Calculated properties

Formula & Space group & Case & Theory & Remark & Result & lab value \\
\hline
ordered Mg0.75Zn0.25Se & No. 38 & - & r2SCAN+D4 & - & calculated E_gap 2.7 eV & - \\
TiRhPdCu & No. 47 & - & PBEsol & - & atomic volume 13 Å³/atom & - \\
Mn4GaAl & Cmmm & - & PBEsol & - & DOS near E_F (about ±0.2 eV) 0.945 states/eV per atom & - \\
1T-vanadium(IV) selenide & - & - & rVV10 & - & atomic volume 21 Å³/atom & - \\
LiSmS2 & No. 166 & under +2.25% shear between [0001] and [11-20] & PBEsol & - & average nearest-neighbour interatomic distance 2.693 Å; minimum first-shell coordination distance d_min of Li 2.676 Å; distance from Li to its farthest first-shell neighbor 2.760 Å & - \\
A15 Nb3Sn & Pm-3n & - & PET-OMAD-S (machine-learned potential) & - & atomic volume 18 Å³/atom & volume = 18.33 Å³/atom (diffraction) \\
BaWSe4 & I41/amd & -2% biaxial strain in the (001) plane & PBEsol & doubtful & average high-frequency dielectric constant 6.276; long-wavelength index of refraction (isotropic average) 2.505 & - \\
half-Heusler ScRhTe & - & - & PET-OMAD-S (machine-learned potential) & without LO-TO splitting & maximum zone-center phonon frequency (no LO-TO splitting) 217 cm^-1 & - \\
Ni6GaAs & No. 123 & - & HSE06 & - & DOS near E_F (about ±0.2 eV) 0.417 states/eV per atom & - \\
Sn3TeS3Se2 & No. 156 & - & r2SCAN+D3(BJ) & - & lowest optical phonon frequency at Γ (imaginary shown as negative) 17.85 cm^-1 & - \\
MgHf3C & No. 221 & - & HISS+SOC & - & calculated E_gap 0.0 eV & - \\
Ba6Se3Te2S & No. 12 & - & WC & doubtful & effective mass of electrons 0.35 m_0 & - \\
CuAl2-type CuIn2 & I4/mcm & - & PET-OMat-S (machine-learned potential) & - & atomic volume 20 Å³/atom & - \\
GaAl2P3 & No. 44 & at 2 GPa & GFN1-xTB (tight binding) & - & atomic volume 21 Å³/atom & - \\
thallium(I) hexafluoroarsenate & No. 166 & - & r2SCAN & - & ρ_calc 5.251 g cm⁻³; average nearest-neighbour interatomic distance 1.895 Å; lattice parameter a 7.576 Å; lattice parameter c 7.507 Å; mean distance d_avg of the 6 nearest atoms from the As site 1.742 Å & - \\
KAgH2F4 & I422 & - & r2SCAN & - & E_f -1.9 eV atom⁻¹ & - \\